In₂AlAs₃ [P6₃mc], neutral antisite arsenic on the indium sublattice (site 2 of 2), 36-site supercell
functional: DD-RSH-CAM
theoretical widest gap near the Fermi level: 0.696 eV
theoretical gap between filled and empty levels: 0.696 eV

Mg₅Zn₃O₈ [P2/m], silver substitutional on magnesium (site 3 of 3), 1/10 substitution
functional: HSE06
remark: doubtful
theoretical widest gap near the Fermi level: 1.503 eV

InAl₂B₂As₅ [P1], neutral boron vacancy (site 1 of 2), 30-site supercell
functional: r2SCAN+D4
theoretical widest gap near the Fermi level: 0.333 eV
theoretical gap between filled and empty levels: 0.000 eV

MgLa₃AlS₇ [P6₃], bromine substitutional on sulfur (site 3 of 3), 1/14 substitution
functional: HSE06
theoretical widest gap near the Fermi level: 3.078 eV
theoretical gap between filled and empty levels: 0.000 eV

beta-InSe [P63/mmc], B substituting for Se, 1 in 16
functional: HSE06
theoretical widest gap near the Fermi level: 0.665 eV
theoretical gap between filled and empty levels: 0.000 eV
net spin moment of the cell: 1 μB
largest spin moment on one atom: 0.241 μB
observed: undoped InSe (P63/mmc): band gap = 1.27 eV (300 K, optical absorption)

Sn2S3, sheet
functional: WC
theoretical widest gap near the Fermi level: 1.038 eV
theoretical gap between filled and empty levels: 1.038 eV

Pb₇SnSe₃Te₅ [P1], neutral antisite selenium on the lead sublattice (site 5 of 7), 32-site supercell
functional: M11
theoretical widest gap near the Fermi level: 4.191 eV
theoretical gap between filled and empty levels: 4.191 eV

TeSe3O [P1], I substituting for Se (site 4 of 6), 1 in 18
functional: HSE06
remark: doubtful: a hybrid seldom loses a moment, so this one has probably kept a false state from its start
theoretical widest gap near the Fermi level: 0.792 eV
theoretical gap between filled and empty levels: 0.000 eV
net spin moment of the cell: 0.000 μB
largest spin moment on one atom: 0.000 μB

Ca₆HfS₈ [Fm3̄m]
functional: r2SCAN
theoretical widest gap near the Fermi level: 2.698 eV
theoretical gap between filled and empty levels: 2.698 eV

thortveitite-type Sc₂Ge₂O₇ [C2/m]
functional: PBE0
theoretical widest gap near the Fermi level: 7.094 eV
theoretical gap between filled and empty levels: 7.094 eV

AlVO4 [F-43m], Ge substituting for Al, 1 in 8
functional: BEEF-vdW
theoretical widest gap near the Fermi level: 3.187 eV
theoretical gap between filled and empty levels: 0.000 eV

Cd₇S₄Se₃ [R3m]
functional: HSE06
theoretical widest gap near the Fermi level: 1.644 eV
theoretical gap between filled and empty levels: 1.644 eV